trigonal Cd2HgSeTe2 in P3m1, (11-20) surface, 4.5 Å thick film; PBEsol; E_vac − E_CBM 3.8 eV
monoclinic YSc5N6 in C2/m, (1 0 0) surface, 9.7 Å thick film; PBE; ionization energy 3.4 eV
costibite CoSbS in Pmn21; r²SCAN; DOS near EF (about ±0.2 eV) 0.082 states/eV per atom
rhombohedral Hf3S5Se in R3, atomically thin sheet, number of layers: 2; r²SCAN; theoretical direct gap Eg,dir 1.931 eV [lab value: bulk Hf3S5Se (alloy, P-3m1): band gap = 1.73 eV (300 K, optical absorption edge)]
hawleyite (CdS), (1 1 0) surface, 18.6 Å thick film; HSE06@PBE; theoretical direct gap Eg,dir 2.250 eV [lab value: bulk CdS (zincblende, F-43m): band gap = 2.4 eV (300 K, direct)]
monoclinic Co2NiSn2S2 in C2/m; PBE; net magnetization 0.1 μ_B/atom
Nb2W2CN3 in Pm, Mn substituting for W (next to 2 C and 4 N), 1 in 6; PBEsol; DOS near EF (about ±0.4 eV) 0.198 states/eV per atom; spin polarisation in the vicinity of the Fermi level 24.50 %; net spin magnetization integrated over the cell 2.447 μ_B; largest atomic spin magnetic moment 2.174 μ_B
tetragonal Ba4ScSbTa2O12 in P4/mmm; MACE-MPA-0 (machine-learned potential); Hill-averaged shear modulus GH 70.48 GPa; Hill-averaged Young's modulus 176.7 GPa; c11 226.4 GPa; c12 83.62 GPa; c13 64.45 GPa; c33 200.3 GPa